1. Au2SiTe4, thin (101)-oriented layer, approximately 10 Å thick, indexed in the ordered unit cell, with S on the outermost Te sites: hybrid DFT (HSE06) work function 5.58 eV
2. Fe2Ga3 (P-3m1), (0001) surface, 4.9 Å film: DFT (PBEsol) net magnetization 0.69 μ_B/atom
3. Ag3O (P-31m, no. 162), neutral Ag-site vacancy (V_{Ag}), supercell size: 24 atoms, chemical potential limit: O-rich: MACE-MPA-0 (machine-learned potential) energy of formation 0.73 eV
4. Ag6Eu2SrSi6 (Fmmm, no. 69): DFT (PBEsol) average distance between Sr and its 16 nearest neighbours 3.309 Å
5. MnVP2O8F2 (P-1), neutral O interstitial, 28-atom cell, from the pure elements: DFT (PBEsol) energy of formation 1.79 eV
6. Pt7SrBa2B2 (C2/m, no. 12): DFT (r2SCAN) unit-cell parameter a 9.767 Å, unit-cell parameter b 5.639 Å, lattice constant c 8.553 Å
7. Bi2RuO6 (C2/m, no. 12), Te substituting for Bi (Te_{Bi}) (8-fold site), 1-in-8 replacement: DFT (r2SCAN) unit-cell parameter a 15.81 Å, unit-cell parameter b 3.773 Å, lattice constant c 8.040 Å, mean distance between the dopant and its 8 nearest neighbours 2.447 Å, ΔV_atom/V_atom -0.517 %
8. K2TeBr4I2 (I4/m), Bi substituting for Te, 1 in 4: DFT (PBEsol) ΔE_sub -0.35 eV
9. ZnSnO3 (R32), Ge substituting for Sn, 12.5% Ge: r2SCAN+rVV10 calculated widest band gap in the vicinity of the Fermi level 1.899 eV, calculated energy separation between the highest filled and lowest empty states 1.899 eV; vs experimental value: undoped ZnSnO3 (R-3): band gap = 3.7 eV (powder, optical absorption)
10. Al4GaP2As3(1 0 0) surface (I-4m2, no. 119), t_film = 7.9 Å: hybrid DFT (HSE06) calculated band gap E_g 1.85 eV
11. CrMo3 (Pm-3n, no. 223), neutral Cr-site vacancy (V_{Cr}), supercell size: 32 atoms, chemical potential limit: Mo-rich: DFT (PBEsol) energy of formation 3.26 eV
12. Nb3TaCu2Sb6 (Fmm2, no. 42): DFT (PBEsol) DOS within ~0.4 eV of E_F 0.561 states/eV per atom, enthalpy of mixing ΔH_mix from the P-4m2 end members CuNb2Sb3 and CuTa2Sb3 -0.881 meV per atom
13. MgZrGe2O7 (C2), neutral H interstitial, 33-atom cell, from the pure elements: DFT (PBEsol) energy of formation 2.32 eV
14. TaVSi (P4/nmm), (100) surface, 15.8 Å film: r2SCAN+SOC work function 4.40 eV
15. ZrV4W (F-43m), neutral V-on-Zr antisite, 24-atom cell, from the pure elements: mBEEF (remark: doubtful: it includes the strain energy of another functional's geometry) energy of formation 0.47 eV
16. Hf2Te3 (R-3, no. 148): vdW-DF-cx DOS within ~0.2 eV of E_F 0.446 states/eV per atom
17. SnPbS2 (Pmmn, no. 59): PET-MAD-S 1.6 (machine-learned potential) atomic volume 25.8 Å3/atom
18. HoNiBi (F-43m): PBEsol+DMFT largest paramagnetic-state d-shell local moment at long times 0.028 μB, instantaneous d-shell moment (maximum over sites) 0.942 μB
19. MgIn2AlSn2 (Ibam): r2SCAN+rVV10 atomic volume 24.7 Å3/atom
20. Zn2Rh3Zr (P-3m1, no. 164), neutral Rh antisite on the Zn site (Rh_{Zn}) (site 3 of 3), 36 atoms per supercell: DFT (r2SCAN) mean radial displacement of the defect's first coordination shell (positive outward) 0.006 Å, maximum host-atom displacement 0.233 Å
21. InMg2N(11-20) surface (R-3m, no. 166), t_film = 6.4 Å: TM work function 3.65 eV
22. MoOBrCl3 (P1, no. 1): TM (remark: doubtful: it includes the strain energy of another functional's geometry) E_form -1.13 eV per atom
23. Pb2TiRuO6 (Pm): rVV10 atomic volume 14.3 Å3/atom
24. Ag4Mn3Te8 (R-3m), Bi substituting for Mn, 1 in 6: hybrid DFT (HSE06) M_tot per cell 18.4 μB, largest local magnetic moment (spin contribution) 4.410 μB
25. AgLiMnAsTe4 (I-4): hybrid DFT (HSE06) largest local magnetic moment (spin contribution) 4.287 μB
26. AlScN2 (P4mm, no. 99): hybrid DFT (HSE06) calculated widest band gap in the vicinity of the Fermi level 1.330 eV, calculated energy separation between the highest filled and lowest empty states 1.330 eV
27. V2WGe6 (C222): MACE-MPA-0 (machine-learned potential) atomic volume 14.8 Å3/atom
28. NbRhO4(0 0 1) surface (P2/c, no. 13), t_film = 7.7 Å: DFT (PBEsol) surface energy σ 1.59 J m⁻²
29. AlNaSe2(1 0 0) surface (I4/mcm, no. 140), t_film = 15.1 Å: DFT (PBEsol) E_vac − E_CBM 3.71 eV
30. ZnLa2Mg (Fm-3m, no. 225), neutral Mg antisite on the La site (Mg_{La}), 32-atom simulation cell, with respect to the elemental phases: MS-B86bl energy of formation 0.59 eV
31. Bi2GdO4Cl (P4/mmm, no. 123), Sn substituting for Bi (Sn_{Bi}), doped with 12.5% tin and biaxially strained by -3% in the (001) plane: DFT (PBEsol) unit-cell parameter a 3.751 Å, lattice constant c 9.033 Å, mean distance between the dopant and its 4 nearest neighbours 2.096 Å, ΔV_atom/V_atom -0.567 %
32. CuIr2Nb (I4/mmm, no. 139): vdW-DF3-opt1 (remark: doubtful: it includes the strain energy of another functional's geometry) E_form -0.39 eV per atom